We ran DFT (PBEsol) on Al5P2Sb3 [C2] and found that its volume is 25.2 Å3/atom.
When NbTaSi3As [Cm] (cell parameters taken from TaNbAsP3) is calculated with r2SCAN meta-GGA, the mean density of states in a window of roughly ±0.2 eV centred on EF is 0.691 states/eV per atom.
We ran vdW-DF2 on In3Ag2 [P-3m1] and found that its volume is 29.2 Å3/atom.
When In6Hf [Fm-3m] is calculated with rMS-RPBEl, the mean density of states in a window of roughly ±0.2 eV centred on EF is 0.445 states/eV per atom.
When rock-salt ZnO [Fm-3m] (+1.5% uniaxial strain parallel to [001]) is calculated with r2SCAN meta-GGA, the density is 6.874 g/cm3, the mean distance to the closest neighbouring atom is 2.128 angstrom, the minimum first-shell distance around Zn is 2.128 angstrom, the d_max from Zn to its first coordination shell is 2.171 angstrom and the mean transverse strain ε_trans is -0.540 %. Experiment gives unstrained ZnO (rock salt, Fm-3m) a density of 6.91 g/cm³.
When Ag2BaSi2 [I4/mmm] (cell parameters taken from BaAg2Ge2) is calculated with rev-vdW-DF2, the computed band gap is 0.00 eV.
We ran HSE06 hybrid DFT on Pb4K3CsO6 [R3] and found that its volume is 23.8 Å3/atom.
We ran HSE06 hybrid DFT on chalcopyrite ZnGeP2 [I-42d] and found that its computed band gap is 1.93 eV. In the lab, it shows a band gap of 2.0 eV (single crystal, absorption edge and electroreflectance).
We ran HISS on KBrCl2 [R-3m] (remark: without LO-TO splitting) and found that its top zone-centre optical mode is 294 cm^-1.
When Ca6HfO8 [Fm-3m] is calculated with MACE-MPA-0 (machine-learned potential), the ΔHf is -3.25 eV/atom.
When In4V2Hf [I4/mmm] is calculated with DFT (PBEsol), the ΔHf is 0.09 eV/atom.
We ran HSE12 on Ni2MgAs2 [Fmmm] and found that its mean density of states in a window of roughly ±0.4 eV centred on EF is 0.283 states/eV per atom.
When Al2Ru2Ge [P-3m1] (cell parameters taken from Co2Al2Ge) is calculated with r2SCAN meta-GGA, the mean density of states in a window of roughly ±0.2 eV centred on EF is 0.423 states/eV per atom.
When PS2 [C2] is calculated with DSH, the computed smallest valence-to-conduction band gap at the same k-point is 3.403 eV.
We ran DFT-LDA on Al2In2BiAsSb2 [Fmm2] (remark: doubtful: the gap is so narrow that the bands may be inverted) and found that its reciprocal of the direction-averaged inverse hole effective mass is 0.051 m_0.
We ran SevenNet-0 (machine-learned potential) on CoIrRuW [Pmmm] and found that its Hill shear modulus is 80.25 GPa, its isotropic Young's modulus in the Voigt–Reuss–Hill (VRH) scheme is 219.9 GPa, its ν (Hill average) is 0.370, its polycrystalline P-wave velocity is 4.894 km/s, its speed of sound (shear waves, polycrystal) is 2.223 km/s and its ΘD (elastic) is 311.8 K.
We ran r²SCAN+SOC on Al3Rh2Mn [P4/mmm] and found that its computed band gap is 0.00 eV.
When GePtO4 [I41md] is calculated with DFT (PBEsol), the reciprocal of the direction-averaged inverse hole effective mass is 1.785 m_0.
We ran r2SCAN meta-GGA on InAu [P4/nmm] and found that its mean distance to the closest neighbouring atom is 2.782 angstrom, its length of lattice vector a is 3.960 angstrom, its length of lattice vector c is 5.581 angstrom and its avg. NN distance at the In site (10 neighbors) is 3.118 angstrom.
When Ni2GeSb [P-6m2] is calculated with TM, the mean Fermi velocity ⟨vF⟩ is 6.498 10⁵ m/s.
We ran DFT (PBEsol) on Au2BaSiTe4 [I222] (remark: without LO-TO splitting) and found that its top zone-centre optical mode is 342 cm^-1.
We ran rVV10 on C5N4 [R3c] (at 1.5 GPa) and found that its lowest zone-center optical phonon frequency (negative if imaginary) is 71.12 cm^-1.
When Rh2ScSi2 [I4/mmm] is calculated with HSE06 hybrid DFT, the computed band gap is 0.00 eV.
When LiPdSc2 [Immm] is calculated with r²SCAN+D3(BJ)-ATM, the mean density of states in a window of roughly ±0.4 eV centred on EF is 0.743 states/eV per atom.
We ran DFT (PBEsol) on Si3GeO8 [R-3] and found that its volume is 7.7 Å3/atom.
We ran r2SCAN meta-GGA on PdKCsCl4 [Pmmm] and found that its volume is 33.4 Å3/atom.
We ran WC on LuInB2O6 [R-3] (on the lattice of LuGaB2O6) and found that its computed smallest valence-to-conduction band gap at the same k-point is 4.954 eV.
When WTa4 [R-3m] is calculated with DFT (PBEsol), the mean density of states in a window of roughly ±0.2 eV centred on EF is 1.071 states/eV per atom.
We ran AM05 on ScZrSn [I4mm] and found that its mean density of states in a window of roughly ±0.2 eV centred on EF is 1.549 states/eV per atom and its mean Fermi velocity ⟨vF⟩ is 2.310 10⁵ m/s.
When GaBP2 [P-4m2] is calculated with DFT-LDA, the ΔHf is -0.23 eV/atom.
When TaSi2C3 [I-4m2] is calculated with DFT (PBEsol) (remark: without LO-TO splitting), the top zone-centre optical mode is 789 cm^-1.
When AlZnCuTi [F-43m] (cell parameters taken from TiPdZnAl) is calculated with r²SCAN+SOC, the mean density of states in a window of roughly ±0.2 eV centred on EF is 0.487 states/eV per atom and the mean Fermi velocity ⟨vF⟩ is 3.648 10⁵ m/s.